Computed values

Within BEEF-vdW, Hf4N3 [C2/m] is found to have a volume of 13.3 Å³ per atom.
Within DFT-HSE06, hexagonal YPd2Zn [P63/mmc] is found to have a density of states within about 0.2 eV of the Fermi level of 0.370 states/eV per atom.
Within DFT (LDA), hexagonal BaF2 (at 4 GPa) is found to have a volume of 14.9 Å³ per atom. When BaF2 (Fm-3m) at ambient pressure is measured, the volume is 19.86 Å³/atom (diffraction).
Within DFT-PBEsol, TaMnIr6 [P4/mmm] (spins 120° spiral) (remark: doubtful) is found to have an energy relative to the parallel start of 62.04 meV per Mn atom.
trigonal Ce2O2S [P-3m1] (biaxial ε_∥ = +2%, (0001) plane) was studied in DFT-PBEsol (remark: doubtful), where its density of states within about 0.2 eV of the Fermi level equals 2.596 states/eV per atom.
Within DFT-HSE06, zinc-blende Si0.5Ge0.5 (+1% uniaxial deformation along [001]) is found to have a calculated band gap of 1.06 eV. Experiment gives Si0.5Ge0.5 (alloy, amorphous) an optical gap of 1.43 eV (film, hydrogenated a-Si,Ge:H, about 50 at.% Ge, magnetron sputtered, Tauc plot).
Fe6In2SnPb3 [Imm2] was studied in DFT-r2SCAN (remark: not the ground state), where its density of states within about 0.4 eV of the Fermi level equals 0.551 states/eV per atom, its spin polarisation near the Fermi level equals -28.20 % and its largest spin moment on one atom equals 2.737 μB.
Within PET-MAD-S 1.6 (machine-learned potential), monoclinic SrCF [C2/m] is found to have a bulk modulus of 58 GPa.
Within PBEsol0, trigonal Al6AsN5 [P31m] is found to have a calculated band gap of 4.74 eV.
D019 MoIr3 was studied in BLYP (remark: doubtful: the average over energy may be far from the value at the Fermi level itself, and can even change the other way), where its density of states within about 0.2 eV of the Fermi level equals 0.632 states/eV per atom.
Within rVV10, trigonal InSbSe3 [P3m1] is found to have a formation energy of -0.36 eV per atom.
Within GFN1-xTB (tight binding), BeTe [F-43m] (+6.75% shear strain between [110] and [001]) is found to have an energy relative to the unstrained cell of 22.74 meV/atom and a shear stress of 5.059 GPa.